Calculated properties

lithium tetrachlorogallate (LiGaCl$_{4}$) in I-4, at 1 GPa by DD-RSH-CAM => calculated minimum vertical band gap 8.485 eV
silicon tetrachloride (SiCl$_{4}$) in I-43m, at 0.5 GPa by DFT (LDA) => calculated E$_{gap}$ 5.24 eV
Sn$_{3}$Ti$_{2}$SSe$_{9}$ in P3m1 by hybrid DFT (HSE06) => calculated minimum vertical band gap 0.877 eV
VCuCd2 in P4/mmm by DFT (r2SCAN) => a 4.135 Å, cell length c 4.031 Å, density 8.174 g/cm3, average nearest-neighbor distance 2.888 Å
In$_{5}$N$_{2}$PAs$_{2}$ in Imm2 by PET-MAD-S 1.6 (machine-learned potential) => Hill-averaged shear modulus G$_{H}$ 35.28 GPa, Young's modulus (Voigt–Reuss–Hill average) 91.74 GPa, Poisson's ratio (Voigt–Reuss–Hill average) 0.300, empirical Vickers hardness estimate 5.327 GPa, v$_{L}$ (polycrystal) 4.564 km/s, shear sound speed (polycrystalline) 2.439 km/s
Pb2NbO4 in I4/mmm by DFT (r2SCAN) => formation energy -1.88 eV per atom
potassium uranate (K$_{2}$UO$_{4}$) in I4/mmm, +2% biaxial strain in the (100) plane by DFT (r2SCAN) => mean atomic volume 18.4 Å³ per atom; vs experiment: unstrained K2UO4 (I4/mmm): volume 17.62 Å³/atom (diffraction)
BiN$_{2}$F$_{5}$ in Immm by GW (G0W0 from r²SCAN) => calculated E$_{gap}$ 6.63 eV